When Mg2HgIn (I4/mmm) (no spin) is calculated with r2SCAN, the volume is 21.6 Å³/atom.

We ran r2SCAN on TmH2 (Fm-3m) and found that its volume is 10.8 Å³/atom. Experiment gives TmH2 (Fm-3m) a volume of 10.99 Å³/atom (diffraction).

We ran r2SCAN on KAlSi (P4/nmm, #129) and found that its volume is 24.9 Å³/atom.

When Li3Cu2SbO6 (C2/c) is calculated with r2SCAN, the volume is 9.6 Å³/atom.

We ran HSE06 on RbZn2AsTe (Pnma, #62) and found that its volume is 27.0 Å³/atom.

We ran PBEsol on Zn2F5 (Cmmm, #65) and found that its volume is 13.6 Å³/atom.

We ran r2SCAN+U on Eu2CuCoO6 (C2/m, #12) and found that its volume is 11.1 Å³/atom.

We ran r2SCAN on RbKAu (Pnma, #62) and found that its volume is 40.7 Å³/atom.